TaP2 in C2/m
functional: DFT-LDA
atomic volume: 15 Å3/atom

rock salt ScAs in Fm-3m, +2% biaxial strain in (001), no Poisson relaxation
functional: DFT (PBE)
DOS near EF (about ±0.2 eV): 0.136 states/eV per atom
elastic strain energy: 10.62 meV per atom
half-trace of the in-plane stress tensor (compression negative): 3.976 GPa

cubic GaAs, sheared by +1.5% between the [110] and [001] axes
functional: DFT (PBEsol)
remark: without LO-TO splitting
highest-frequency Γ mode without LO–TO splitting: 270 cm⁻¹
measured: unstrained GaAs (F-43m): highest zone-centre phonon = 268.2 cm⁻¹ (far-infrared ellipsometry)

cubic BaF2 in Fm-3m
functional: DFT (PBEsol)
computed lowest direct bandgap: 6.845 eV
measured: smallest direct gap = 11.0 eV (fluorite, single crystal, Γ15-Γ1 interband transition, above exciton peak, reflection spectra)